Computed values

Q: What does HSE06 hybrid DFT give for F6Li5Na (P-3m1)?
A: The calculated minimum direct energy gap is 10.02 eV, the calculated density is 2.71 g/cm³ and the formation energy with respect to competing phases is 25 meV atom⁻¹.

Q: What does HSE06 hybrid DFT give for Li2PbSiS4 (I-42m)?
A: The heat of formation is -1.03 eV atom⁻¹.

Task: estimate the r2SCAN+rVV10 result for CsKH2 (P-3m1).
Answer: average volume per atom 26.2 Å^3/atom

Q: What does r2SCAN+rVV10 give for BaS5Sr2Ti (I4/mcm)?
A: The heat of formation is -2.19 eV atom⁻¹.

Q: What does GGA-PBE give for BeC3MgSi2 (P6_3/mmc)?
A: The calculated density is 3.03 g/cm³ and the E_coh is 5.46 eV atom⁻¹.

Q: What does r2SCAN meta-GGA give for CaIrMnO6 (P-31c)?
A: The average volume per atom is 12.2 Å^3/atom.

Task: estimate the HSE06 hybrid DFT result for IrSbTe (P213).
Answer: calculated minimum direct energy gap 1.60 eV

Task: estimate the HSEsol result for As2CaInK (I-4m2).
Answer: magnetic moment per atom 0.00 μB per atom

Q: What does GGA-PBE give for FeO6RbSi2 (Fdd2)?
A: The magnetic moment per atom is 0.00 μB per atom.

Q: What does r2SCAN meta-GGA give for AcLiSe2 (R-3m)?
A: The heat of formation is -1.95 eV atom⁻¹.

Q: What does r2SCAN+rVV10 give for C3Sb2Ta4 (P-3m1)?
A: The magnetic moment per atom is 0.00 μB per atom.

Q: What does r2SCAN meta-GGA give for AsLi2NaS4 (Pmn2_1)?
A: The average volume per atom is 21.8 Å^3/atom.

Q: What does r2SCAN meta-GGA give for GeLiLuO4 (I-4)?
A: The average volume per atom is 11.1 Å^3/atom.

Task: estimate the r2SCAN+D4 result for C5H7S2Br (P-1).
Answer: heat of formation -0.10 eV atom⁻¹

Task: estimate the r2SCAN+U result for Mn3Si3B2O12 (Ia-3d).
Answer: calculated density 4.33 g/cm³ and formation energy with respect to competing phases 444 meV atom⁻¹

Q: What does r2SCAN+rVV10 give for Br3Sn (R-3)?
A: The magnetic moment per atom is 0.00 μB per atom.

Task: estimate the r2SCAN meta-GGA result for CdO4SnSr (P2_1/c).
Answer: magnetic moment per atom 0.00 μB per atom

Task: estimate the r2SCAN meta-GGA result for Os2SbAsTe2 (P-1).
Answer: shear modulus G 92.4 GPa and modulus of elasticity 225 GPa

In the lab, LiSO3F (C2/m) shows a volume of 13.50 Å³/atom (diffraction).
Task: estimate the rev-vdW-DF2 result for LiSO3F (C2/m).
Answer: average volume per atom 13.0 Å^3/atom

Task: estimate the r2SCAN meta-GGA result for CuGaLa (Pnma).
Answer: calculated bandgap 0.00 eV

Q: What does r2SCAN meta-GGA give for TiZr8 (P-62m)?
A: The calculated density is 6.37 g/cm³, the formation energy with respect to competing phases is 22 meV atom⁻¹, the E_coh is 5.56 eV atom⁻¹ and the DOS at EF is 0.88 per eV per atom.

Q: What does r2SCAN meta-GGA give for CaMg2Si2 (P4/mmm) (spin-paired calculation)?
A: The shear modulus G is 42 GPa and the modulus of elasticity is 102 GPa.

Task: estimate the r2SCAN0 result for cubic perovskite BeF3Rb.
Answer: average volume per atom 10.8 Å^3/atom

Q: What does r2SCAN+rVV10 give for LiVO2 (Fd-3m)?
A: The average volume per atom is 8.6 Å^3/atom.

Task: estimate the GW (G0W0@r2SCAN) result for AcBMoO6 (P2_1) (start: r²SCAN).
Answer: calculated bandgap 6.21 eV

Task: estimate the r2SCAN meta-GGA result for KZnMnF6 (Fddd).
Answer: calculated density 3.65 g/cm³, formation energy with respect to competing phases 52 meV atom⁻¹, E_coh 4.02 eV atom⁻¹ and DOS at EF 0.06 per eV per atom

Q: What does r2SCAN meta-GGA give for Al4V2Y (I4/mmm)?
A: The shear modulus G is 89 GPa and the modulus of elasticity is 213 GPa.

Q: What does GGA-PBE give for RbVN2 (I-42d)?
A: The calculated density is 3.88 g/cm³ and the E_coh is 4.93 eV atom⁻¹.

Task: estimate the r2SCAN meta-GGA result for GdPtSn (F-43m).
Answer: bulk modulus K 99 GPa

Task: estimate the r2SCAN meta-GGA result for LiOsO3 (C2/m).
Answer: calculated density 7.23 g/cm³

Task: estimate the r2SCAN meta-GGA result for Ca2Sn (dicalcium stannide) (P-62m).
Answer: magnetic moment per atom 0.00 μB per atom

Task: estimate the r2SCAN+rVV10 result for RbCuCrF6 (Pnma).
Answer: calculated density 4.26 g/cm³, formation energy with respect to competing phases -16 meV atom⁻¹ and E_coh 4.31 eV atom⁻¹